{"formula": "Li₂Ca₂AsSb", "sg": "P4mm", "xc": "PBE", "ρ [g/cm3]": 2.692, "average nearest-neighbor distance [Å]": 2.684, "unit-cell edge length a [Å]": 5.864, "lattice parameter c [Å]": 5.216, "average distance from the Li site to its first coordination shell [Å]": 3.015}
{"formula": "Ge2ZrHfO6", "sg": "P4/mmm", "xc": "PBEsol", "ρ [g/cm3]": 6.283, "average nearest-neighbor distance [Å]": 2.198, "unit-cell edge length a [Å]": 4.072, "lattice parameter c [Å]": 8.146, "mean distance between the hafnium site and the 6 closest atoms [Å]": 2.031}
{"formula": "HfSnS₂Se₂", "sg": "P3m1", "xc": "PBE+D3(BJ)", "ρ [g/cm3]": 6.117, "average nearest-neighbor distance [Å]": 2.610, "unit-cell edge length a [Å]": 3.702, "lattice parameter c [Å]": 11.88, "mean distance between the tin site and the 6 closest atoms [Å]": 2.640}
{"formula": "Pb₃ZrHf₂O₉", "sg": "Pm", "xc": "PBE", "ρ [g/cm3]": 9.139, "average nearest-neighbor distance [Å]": 2.124, "unit-cell edge length a [Å]": 5.906, "unit-cell edge length b [Å]": 4.148, "lattice parameter c [Å]": 9.471, "β angle of the conventional unit cell [degrees]": 108.1}
{"formula": "cubic Ni₄N", "case": "ε_biax = +1% in the (110) plane", "xc": "PBEsol", "ρ [g/cm3]": 8.237, "average nearest-neighbor distance [Å]": 1.988, "d_min(Ni–first shell) [Å]": 1.838, "longest Ni–X distance (X = first-shell neighbor) [Å]": 2.626, "lattice strain Δd/d_0 of the (110) planes [%]": -1.126}
{"formula": "Sr2GaSbO6", "sg": "P4/mmm", "lab value": "Sr2GaSbO6 (tetragonal, I4/m): density 6.22 g/cm³", "xc": "PBE", "ρ [g/cm3]": 5.978, "average nearest-neighbor distance [Å]": 2.117, "unit-cell edge length a [Å]": 3.979, "lattice parameter c [Å]": 8.119, "mean distance between the strontium site and the 12 closest atoms [Å]": 2.842}
{"formula": "CsNbO₃", "sg": "Amm2", "xc": "r²SCAN", "ρ [g/cm3]": 5.052, "unit-cell edge length a [Å]": 3.691, "unit-cell edge length b [Å]": 6.918, "lattice parameter c [Å]": 7.048, "mean distance between the cesium site and the 12 closest atoms [Å]": 3.229}
{"formula": "SiC", "sg": "P6̄m2", "lab value": "SiC (6H, P63mc): density 3.21 g/cm³ (calculated from cell, X-ray)", "xc": "PBE", "ρ [g/cm3]": 3.005, "average nearest-neighbor distance [Å]": 1.768, "unit-cell edge length a [Å]": 3.084, "lattice parameter c [Å]": 5.379, "mean distance between the carbon site and the 4 closest atoms [Å]": 1.837}
{"formula": "BaZnVO₄", "sg": "I4mm", "xc": "LDA", "ρ [g/cm3]": 5.605, "average nearest-neighbor distance [Å]": 2.003, "unit-cell edge length a [Å]": 3.783, "lattice parameter c [Å]": 13.15, "mean distance between the zinc site and the 9 closest atoms [Å]": 2.529}
{"formula": "PbZrO₃", "sg": "P4mm", "lab value": "PbZrO3 (Pbam): density 8.3 g/cm³", "xc": "PBE", "ρ [g/cm3]": 7.684, "average nearest-neighbor distance [Å]": 2.146, "unit-cell edge length a [Å]": 4.161, "lattice parameter c [Å]": 4.324, "shortest Pb–X distance (X any atom) [Å]": 2.570}
{"formula": "Pb₃Sn₂ZnSe₆", "sg": "P4mm", "xc": "r²SCAN", "ρ [g/cm3]": 7.023, "average nearest-neighbor distance [Å]": 2.782, "unit-cell edge length a [Å]": 4.285, "lattice parameter c [Å]": 18.00, "average distance from the Se site to its first coordination shell [Å]": 2.986}
{"formula": "NaLaPb₂O₆", "sg": "I4̄2m", "xc": "PBE", "ρ [g/cm3]": 7.461, "average nearest-neighbor distance [Å]": 2.260, "unit-cell edge length a [Å]": 5.872, "lattice parameter c [Å]": 8.680, "mean distance between the lead site and the 6 closest atoms [Å]": 2.181}
{"formula": "KCu₄O₃", "sg": "P4/mmm", "xc": "PBEsol", "ρ [g/cm3]": 5.330, "average nearest-neighbor distance [Å]": 2.143, "unit-cell edge length a [Å]": 3.685, "lattice parameter c [Å]": 7.829, "average distance from the O site to its first coordination shell [Å]": 2.105}
{"formula": "Cu₃Sn", "sg": "P6̄m2", "lab value": "Cu3Sn (orthorhombic Cu3Ti type, Pmmn): density 8.9 g/cm³", "xc": "PBEsol", "ρ [g/cm3]": 8.527, "average nearest-neighbor distance [Å]": 2.544, "unit-cell edge length a [Å]": 2.969, "lattice parameter c [Å]": 7.889, "mean distance between the tin site and the 12 closest atoms [Å]": 2.865}
{"formula": "Ba₂ZrTiO₆", "sg": "P4/mmm", "xc": "PBEsol", "ρ [g/cm3]": 6.223, "average nearest-neighbor distance [Å]": 2.168, "unit-cell edge length a [Å]": 4.094, "lattice parameter c [Å]": 8.117, "mean distance between the barium site and the 12 closest atoms [Å]": 2.887}
{"formula": "Zr3Si3N8", "sg": "P31c", "xc": "r²SCAN", "ρ [g/cm3]": 4.124, "average nearest-neighbor distance [Å]": 1.823, "unit-cell edge length a [Å]": 8.463, "lattice parameter c [Å]": 6.103, "mean distance between the zirconium site and the 4 closest atoms [Å]": 2.056}
{"formula": "LaGa₂", "sg": "P6/mmm", "lab value": "a = 4.313, c = 4.415 Å (diffraction)", "xc": "PBE", "ρ [g/cm3]": 6.376, "average nearest-neighbor distance [Å]": 2.784, "unit-cell edge length a [Å]": 4.331, "lattice parameter c [Å]": 4.462, "mean distance between the gallium site and the 3 closest atoms [Å]": 2.501}
{"formula": "CdHgSTe", "sg": "Pmm2", "xc": "r²SCAN", "ρ [g/cm3]": 6.460, "average nearest-neighbor distance [Å]": 2.649, "unit-cell edge length a [Å]": 4.428, "unit-cell edge length b [Å]": 4.433, "lattice parameter c [Å]": 6.189, "mean distance between the cadmium site and the 6 closest atoms [Å]": 3.187}
{"formula": "NiPTe₃", "sg": "C2/m", "xc": "rev-vdW-DF2", "ρ [g/cm3]": 6.332, "average nearest-neighbor distance [Å]": 2.516, "unit-cell edge length a [Å]": 7.011, "unit-cell edge length b [Å]": 11.42, "lattice parameter c [Å]": 6.565, "β angle of the conventional unit cell [degrees]": 109.5}
{"formula": "Cd₂SSe", "sg": "P4/nmm", "xc": "PBEsol", "ρ [g/cm3]": 6.599, "average nearest-neighbor distance [Å]": 2.696, "unit-cell edge length a [Å]": 3.910, "lattice parameter c [Å]": 11.06, "mean distance between the cadmium site and the 6 closest atoms [Å]": 2.765}
{"formula": "anatase-type ZrO₂", "lab value": "ZrO2 (phase not stated): density 6.1 g/cm³ (ceramic, approximate value)", "xc": "r²SCAN", "ρ [g/cm3]": 4.741, "average nearest-neighbor distance [Å]": 2.074, "unit-cell edge length a [Å]": 4.015, "lattice parameter c [Å]": 10.71, "shortest Zr–X distance (X any atom) [Å]": 2.074}
{"formula": "rock-salt LuN", "lab value": "density 11.592 g/cm³ (X-ray), a = 4.76 Å (powder)", "xc": "PBEsol", "ρ [g/cm3]": 12.10, "average nearest-neighbor distance [Å]": 2.349, "unit-cell edge length a [Å]": 4.698, "mean distance between the lutetium site and the 6 closest atoms [Å]": 2.349}
{"formula": "V₆PN₂", "sg": "P3̄1c", "xc": "LDA", "ρ [g/cm3]": 6.015, "average nearest-neighbor distance [Å]": 2.000, "unit-cell edge length a [Å]": 5.090, "lattice parameter c [Å]": 8.972}
{"formula": "MnCrC₂O₆", "sg": "R3̄", "xc": "PBE", "ρ [g/cm3]": 3.694, "average nearest-neighbor distance [Å]": 1.478, "unit-cell edge length a [Å]": 4.756, "lattice parameter c [Å]": 15.63, "mean distance between the chromium site and the 6 closest atoms [Å]": 2.139}